First-principles data

FHgI (P-4m2, no. 115)
functional: DFT (LDA)
volume: 25 A^3/atom

AgNi (P4/mmm, no. 123)
functional: EAM (force field)
volume: 15 A^3/atom

Al3In2N7Sc2 (R3m, no. 160), -2% (0001) biaxial strain
functional: DFT (r2SCAN)
volume: 10 A^3/atom

ZrSiC2 (R3m), -0.8% uniaxial strain along [0001]
functional: DFT-PBE
volume: 13 A^3/atom

CsLuS2 (P63/mmc), -1.5% biaxial strain in the (0001) plane
functional: DFT-PBEsol
volume: 26 A^3/atom

delafossite CuLaO2
functional: PBE+D3(BJ)
volume: 18 A^3/atom
experiment: volume = 18.10 Å³/atom (diffraction)

GeIrPtSi (Pm, no. 6)
functional: DFT-PBEsol
volume: 15 A^3/atom

1T-IrTe2, -0.75% (11-20) biaxial strain
functional: rev-vdW-DF2
volume: 25 A^3/atom
experiment: unstrained IrTe2 (C2): volume = 23.77 Å³/atom (100 K, diffraction)